Calculated properties

| Compound | Symmetry | Case | Functional | Remark | Highest-frequency Γ mode without LO–TO splitting [cm⁻¹] | experimental value |
|---|---|---|---|---|---|---|
| Al₂NP | No. 160 | +1% uniaxial strain parallel to [11̄00] | r²SCAN | without LO-TO splitting | 662 | - |
| RuO₂ | No. 136 | +1% uniaxial strain parallel to [001] | PBEsol | without LO-TO splitting | 718 | unstrained RuO2 (rutile, P42/mnm): highest zone-centre phonon = 716 cm⁻¹ (single crystal, B2g, highest of Raman-active modes only, Raman scattering) |
| ordered GaTe₀.₂₅Se₀.₇₅ | No. 164 | P3̄m1 chemical order, 17% hetero-pairs | PET-OMAD-S+D3(BJ) (machine-learned potential) | without LO-TO splitting | 302 | - |
| WMo2 | Fmmm | +1.5% biaxial strain in the (001) plane | EAM (force field) | without LO-TO splitting | 255 | - |
| rutile SnO₂ | - | biaxially strained by +1.6% in the (001) plane, cell otherwise fixed | LDA | without LO-TO splitting | 711 | unstrained SnO2 (rutile, P42/mnm): highest zone-centre phonon = 782 cm⁻¹ (single crystal, B2g, Raman active) |
| BaCd₂P₂ | No. 164 | - | PBE | without LO-TO splitting | 244 | highest zone-centre phonon = 262 cm⁻¹ (powder, Raman) |
| KAgBr2 | P-3m1 | -1.5% biaxial strain in the (0001) plane | PBEsol | without LO-TO splitting | 152 | - |
| HfNiGe5 | P4/mmm | - | MACE-MPA-0 (machine-learned potential) | without LO-TO splitting | 175 | - |
| ordered In₀.₅Ga₀.₅Se | No. 160 | P = 6 GPa | rVV10 | without LO-TO splitting | 277 | - |
| CaScGa8 | C2/m | - | PET-OMat-S (machine-learned potential) | without LO-TO splitting | 244 | - |
| YAgO2 | P63/mmc | - | r²SCAN | without LO-TO splitting | 650 | - |
| PbAl₂TiO₆ | No. 123 | - | PBE | without LO-TO splitting | 861 | - |
| InAl₂N₃ | No. 156 | - | PBEsol | without LO-TO splitting | 779 | - |
| ceria (CeO₂) | No. 225 | -2% uniaxial strain parallel to [110] | PET-OMat-S (machine-learned potential) | without LO-TO splitting | 424 | unstrained CeO2 (cubic fluorite, Fm-3m): highest zone-centre phonon = 462 cm⁻¹ (powder, Raman spectroscopy) |
| zincblende Si₀.₅Ge₀.₅ | - | P = 2 GPa | PBEsol+D3(BJ) | without LO-TO splitting | 425 | Si0.5Ge0.5 (diamond-type random alloy, Fd-3m): highest zone-centre phonon = 490 cm⁻¹ (film, 300 K, Raman scattering) |
| orthorhombic FeS₂ | - | (001) in-plane biaxial strain of -1% | PET-OMAD-S (machine-learned potential) | without LO-TO splitting | 469 | unstrained FeS2 (Pnnm): highest zone-centre phonon = 455 cm⁻¹ (Raman scattering) |